Calculations on indium(II) sulfide (InS) in #160 with PBE+D3(BJ) yield a volume of 26 Å³ per atom. As measured, InS (Pnnm) has a volume of 23.29 Å³/atom (diffraction).
With PET-OMat-S (machine-learned potential), we obtain for Pb2Zn2SeSTe2 in #156 (remark: without LO-TO splitting) a highest zone-center phonon frequency of 268 cm⁻¹.
With r2SCAN, we obtain for BaSrHf2O6 in #44 (at 5 GPa) a computed band gap of 4.6 eV.
Calculations on H2CdGeO4 in #6 with PBEsol yield a volume of 9 Å³ per atom.
Calculations on Ir2CoAl3 in #12 (+2.4% uniaxial strain along [010]) with PBEsol yield a net magnetic moment of 0.0 μB per atom.
Calculations on Li4ZrCO6 in #5 with PBEsol (remark: doubtful) yield a hole mass (harmonic mean over directions) of 2.154 m_e.
With PBEsol, we obtain for Ga3V3N8 in #174 (+3% uniaxial strain along [0001]) a mean transverse strain of -0.950 %.
Calculations on SnBi in R-3m with PET-OMat-S (machine-learned potential) yield a formation energy of 0.1 eV per atom.
Calculations on BaB2S4 in #9 (-1.2% biaxial strain in the (100) plane) with HSE06@PBE yield a computed band gap of 3.5 eV.
With PBE, we obtain for AgAs3 in Pm-3m (remark: doubtful: the k-mesh, or the interpolation on it, may be too coarse) a density of states within about 0.2 eV of the Fermi level of 0.625 states/eV per atom and a mean Fermi velocity of 6.464 10⁵ m/s.
With PBEsol, we obtain for palladium monoantimonide (PdSb) in #194 (started as wurtzite) a computed band gap of 0.0 eV. When PdSb (B8_1, P63/mmc) is measured, the band gap is 0 eV (a metal, no gap).
With PBEsol, we obtain for VO2 in I4/mmm (-1% biaxial strain in the (100) plane) a net magnetic moment of 0.3 μB per atom.